[rigid-ion Morse (force field)] cubic BaCaO6TiZr (space group #216) (remark: without LO-TO splitting): maximum zone-center phonon frequency (no LO-TO splitting) = 919 cm⁻¹
[MACE-MPA-0 (machine-learned potential)] Ta3Nb3Si2 (space group R32): single-crystal elastic constant C44 = 121.4 GPa
[PBEsol+D3(BJ)] NaTl-type GaLi (remark: without LO-TO splitting): maximum zone-center phonon frequency (no LO-TO splitting) = 392 cm⁻¹
[GFN1-xTB (tight binding)] monoclinic ordered CuCl0.25I0.75 (space group #8), +3.6% shear deformation between [001] and [010]: CBM effective mass = 0.23 m0
[PBEsol] tetragonal Ag2GaH8Y (space group #82): volumetric mass density = 5.294 g/cc
[SevenNet-l3i5 (machine-learned potential)] monoclinic Bi4Ni3 (space group #12), +2% biaxial strain parallel to (001): strain energy = 4.281 meV/atom, avg. in-plane stress (+ = tension) = 1.590 GPa
[r2SCAN] cubic CuZr (space group #221), +1.6% axial strain along [110] at fixed cross-section: D(E) averaged from about 0.2 eV below to about 0.2 eV above EF = 1.367 states/eV per atom, mean Fermi velocity ⟨vF⟩ = 2.966 10⁵ m/s, largest on-site spin moment = 0.001 μ_B
[r²SCAN+D3(BJ)] hexagonal copper(II) sulfide: cell volume per atom = 16.4 A^3/atom [experiment: volume = 17.04 Å³/atom (diffraction)]
[PET-OMAD-S (machine-learned potential)] fluorite-type lanthanum dihydride: lowest zone-center optical phonon frequency (negative if imaginary) = 607.8 cm⁻¹
[HSE06@PBE] trigonal ordered Sn0.5Si0.5C (space group #156), uniaxial [0001] strain of -1%: calculated bandgap = 1.60 eV
[PBEsol] Bi2SeTe2, two-dimensional structure, both in-plane lattice constants changed by -0.8%: lowest zone-center optical phonon frequency (negative if imaginary) = 39.65 cm⁻¹
[PBE] trigonal BInNSb (space group #156), +0.75% biaxial strain parallel to (11-20): electronic density of states at the Fermi level N(EF) = 0.180 states/eV per atom, strain energy = 1.245 meV/atom, avg. in-plane stress (+ = tension) = 1.388 GPa